Calculated properties

MgNi2Pd2Ag4 (Immm) by EAM (force field) => shear modulus (Hill average) 35.24 GPa, Young's modulus (Hill average) 95.77 GPa, highest zone-centre vibration of the computed cell 320.1 cm⁻¹, energy of mixing from MgPd4Ag4 and MgNi4Ag4 in the I4/mmm structure 2.714 meV/atom, Poisson's ratio (Hill average) 0.359, longitudinal speed of sound in a polycrystal 4.190 km/s
K7NaO4 (Imm2, No. 44) by PBEsol+D3 (remark: doubtful: it includes the strain energy of another functional's geometry) => energy of formation -1.1 eV per atom
Ru2Al3 (I4/mmm, No. 139), Al-site Pt (next to 6 Al and 8 Ru), 3.7% Pt by r2SCAN+D3(BJ)+SOC => density of states within about 0.4 eV of the Fermi level 0.269 states/eV per atom
CuIn2Sn2 (C2/c, No. 15), neutral interstitial Sn, 30-atom cell by rev-vdW-DF2 => density of states within about 0.4 eV of the Fermi level 0.419 states/eV per atom
Fr3KCl4 (Cmmm, No. 65) by MS0 => energy of formation -2.1 eV per atom
Hf6InN (R-3, No. 148) by r2SCAN-L => density of states within about 0.2 eV of the Fermi level 0.771 states/eV per atom
Li3AcAsP (C2/m, No. 12) by r²SCAN => energy of formation -1.1 eV per atom
PbN3Br (Pnma), (010) surface, 4.2 Å film by r²SCAN => ionization potential 6.6 eV
Ga2SiO (Fdd2, No. 43) by GAM => density of states within about 0.4 eV of the Fermi level 0.095 states/eV per atom
MgCo2B2 (I4/mmm, No. 139), (100) surface, 5.1 Å film by r²SCAN => mean distance to the nearest neighbour 2.048 Å, distance between the film's outermost nuclei 3.424 Å, shortest distance between two atoms 1.782 Å
alpha-WB by BEEF-vdW => volume 11 Å³ per atom [experimental value: volume = 10.27 Å³/atom (diffraction)]
Sc2GeN (P63/mmc, No. 194) by PBEsol => lowest optical phonon at the zone centre (negative if imaginary) 90.21 cm⁻¹
GaAlNSb (Cc, No. 9) by PBEsol => computed smallest direct gap 0.754 eV
RuGeSi (P4/nmm), (001) surface, 21.5 Å film by HSE06 => work function 4.8 eV
VZn7 (Fm-3m), Cr substituting for V, 1 in 4 by r2SCAN+rVV10 (remark: doubtful) => density of states within about 0.4 eV of the Fermi level 0.337 states/eV per atom, spin polarisation near the Fermi level -12.78 %, net spin moment of the cell 2.34 μB, largest spin moment on one atom 3.121 μB
Ta3Ru4Al (P4/mmm, No. 123) by HSE06 => computed band gap 0.0 eV